Calculated properties

With HISS, we obtain for Fe2CoGe (P4/mmm) ((100) in-plane biaxial strain of -1%) a magnetic moment of 2.01 μB per atom. As measured, unstrained Fe2CoGe (F-43m) has a saturation moment per atom of 1.35 μB (polycrystal, 5 K, SQUID magnetometry at 5 T).

Calculations on D019 WCo3 (P63/mmc) (-2% uniaxial strain along [0001]) with DFT-LDA yield a magnetic moment of 0.04 μB per atom.

Calculations on Mn3BiI3 (Pm) (with the lattice vectors of Zn3BiI3) with DFT-LDA yield a magnetic moment of 2.01 μB per atom.

Calculations on Mn2W (C2/m) with r2SCAN meta-GGA (remark: doubtful) yield a magnetic moment of 0.92 μB per atom.

With PBEsol+SOC, we obtain for SrCuO6I (P312) (+1.5% uniaxial strain along [1-100]) a magnetic moment of 0.22 μB per atom.

Calculations on Ti2FeIr2PtAl2 (P-4m2) with DFT-LDA yield a magnetic moment of 0.00 μB per atom.

With PBEsol+SOC, we obtain for VSnS2Te2 (P3m1) a magnetic moment of 0.15 μB per atom.

With r2SCAN meta-GGA, we obtain for CoPt2Pd2 (I4mm) a magnetic moment of 0.65 μB per atom.

With SOGGA, we obtain for ordered MnFeHf0.5Zr0.5Si2 (C222) a magnetic moment of 0.77 μB per atom.

Calculations on TiPt2Se4Te2 (P-3m1) (-2% uniaxial strain along [11-20]) with r2SCAN+D3(BJ) yield a magnetic moment of 0.03 μB per atom.

With r2SCAN meta-GGA, we obtain for Mn2CoAl (F-43m) (-0.5% strain applied along the [001] axis) a magnetic moment of 2.00 μB per atom. Experimentally, Mn2CoAl (F-43m) has a net moment of 0.482 μB/atom (on a polycrystal).

With HSE06 hybrid DFT, we obtain for Mn3HgSe2Te2 (P3m1) (remark: not the ground state) a magnetic moment of 1.88 μB per atom.

With DFT (PBEsol), we obtain for rutile vanadium dioxide (under an applied pressure of 10 GPa) a magnetic moment of 0.32 μB per atom.

With AM05+SOC, we obtain for ordered FeAl0.5Ga1.5O4 (R-3m) (remark: not the ground state) a magnetic moment of 0.57 μB per atom.

Calculations on Heusler GdCu2In with MS-PBEl yield a magnetic moment of 1.80 μB per atom.

With DFT-LDA, we obtain for NiSnF6 (R-3) (-2% uniaxial strain along [0001]) a magnetic moment of 0.25 μB per atom.

With WC, we obtain for CoCu (Pm-3m) a magnetic moment of 0.74 μB per atom.

Calculations on MnFe2Rh (I4/mmm) with r2SCAN meta-GGA yield a magnetic moment of 2.48 μB per atom.

With LAK, we obtain for Ti2MoCr (Fm-3m) (remark: not the ground state) a magnetic moment of 0.87 μB per atom.

With LAK, we obtain for tetrataenite (NiFe) ((110) in-plane biaxial strain of +1.5%) a magnetic moment of 1.82 μB per atom. When unstrained NiFe (alloy, Fm-3m) is measured, the saturation moment per atom is 1.64 μB (magnetic induction).

With DFT-LDA, we obtain for MnIr2Al3 (P4/mmm) a magnetic moment of 0.25 μB per atom.

Calculations on MnPtNi2 (C2/m) with AM05 yield a magnetic moment of 1.19 μB per atom.

With HSE06 hybrid DFT, we obtain for HfIrPtNi (Pmmm) (with the lattice vectors of TiIrPtNi) a magnetic moment of 0.20 μB per atom.

With optB88-vdW, we obtain for Co5Si (Cmmm) a magnetic moment of 0.87 μB per atom.

With rev-vdW-DF2, we obtain for ordered Fe2Sb0.5As0.5 (Imma) a magnetic moment of 1.32 μB per atom.

With DFT (PBEsol), we obtain for Cu3Au-type MnNi3 ((001) in-plane biaxial strain of +0.8%) a magnetic moment of 1.14 μB per atom. When unstrained MnNi3 (Cu3Au type, Pm-3m) is measured, the saturation moment per atom is 1.1 μB (0 K, ordered state).

Calculations on IrPt5Ni3 (P31m) with r2SCAN meta-GGA yield a magnetic moment of 0.62 μB per atom.

With HSE06 hybrid DFT, we obtain for ReFeCo (P3m1) a magnetic moment of 1.89 μB per atom.

With DFT (PBEsol), we obtain for Er2ScInO (P4/mmm) a magnetic moment of 0.91 μB per atom.

Calculations on CoRh7 (Fm-3m) with r2SCAN meta-GGA (remark: not the ground state) yield a magnetic moment of 0.52 μB per atom.

Calculations on magnetite (iron(II,III) oxide) (Fd-3m) (under an applied pressure of 20 GPa) with PBEsol+SOC (remark: doubtful: the run may have ended in a false, metastable or unconverged electronic or spin state) yield a magnetic moment of 0.86 μB per atom. Experiment gives Fe3O4 (magnetite, Fd-3m) at ambient pressure a saturation moment per atom of 0.586 μB (0 K).

With HISS, we obtain for NiSn (P63/mmc) (on the lattice of PtSn) a magnetic moment of 0.08 μB per atom.